Calculated properties

wurtzite InN [P63mc], +1.5% biaxial strain in the (0001) plane, other dimensions held / PBEsol / strain energy: 6.389 meV/atom / average of the two in-plane principal stresses (tension taken as positive): 4.487 GPa
Sn3S4Se2, atomically thin sheet / PBEsol / calculated Eg: 0.97 eV
Sr3As4 [Fdd2, no. 43] / r2SCAN / density ρ: 4.630 g cm⁻³ / nearest-neighbor distance averaged over all atoms: 2.772 Å / unit-cell parameter a: 14.94 Å / b lattice parameter: 17.96 Å / unit-cell parameter c: 6.013 Å / mean first-shell distance ⟨R⟩ for the As site: 2.503 Å [experiment: a = 14.84, b = 17.89, c = 5.97 Å (diffraction, on the paper's own axes)]
Mn2IrPd [P4/mmm, no. 123] / PBE (remark: not the ground state) / electronic density of states near the Fermi level (within about 0.2 eV): 0.726 states/eV per atom / mean magnitude of the group velocity on the Fermi surface: 3.129 10⁵ m/s / degree of spin polarisation around EF: 45.59 % / maximum local spin moment: 3.752 μB
anti-K2NiF4-type Ca4As2O, +2% uniaxial strain along [001], other dimensions held / TPSS / orientationally averaged effective hole mass (harmonic average): 0.327 m0
InScN2 [P3m1, no. 156] / MS2 / calculated smallest direct gap: 1.476 eV
SrGaAl2As [P3m1, no. 156] / AM05 / formation energy from the elements: -0.36 eV per atom
AgSe3 [P4/mmm, no. 123] / LDA / electronic density of states near the Fermi level (within about 0.2 eV): 0.416 states/eV per atom / mean magnitude of the group velocity on the Fermi surface: 11.11 10⁵ m/s
Mg3Zn2S5 [Immm, no. 71], -1% uniaxial strain along [010] / PET-OMat-S (machine-learned potential) / strain energy: 0.558 meV/atom / uniaxial stress (tension positive): -1.092 GPa
MnFeNi6 [P4/mmm, no. 123] / optB86b-vdW / magnetic moment per atom: 1.20 μ_B/atom
Pb2CGe [P3m1, no. 156], at 2 GPa / rev-vdW-DF2 / ΔV/V: -3.799 %
FeSi-type cobalt monosilicide, +1.5% biaxial strain in the (111) plane, other dimensions held / LDA / calculated Eg: 0.00 eV
Pr5Co19B6 [P6/mmm] / PBE / V/N: 12.6 Å³/atom [experiment: volume 12.56 Å³/atom (diffraction)]
RbKS3 [Cmc2_1, no. 36] / LDA / orientationally averaged effective hole mass (harmonic average): 2.666 m0
Cd2SSe [P-4m2, no. 115] / PBE / formation energy from the elements: -0.65 eV per atom
silver tetrafluoroaurate (AgAuF4) [I4/mcm, no. 140] / PBE / electron effective mass: 1.70 m0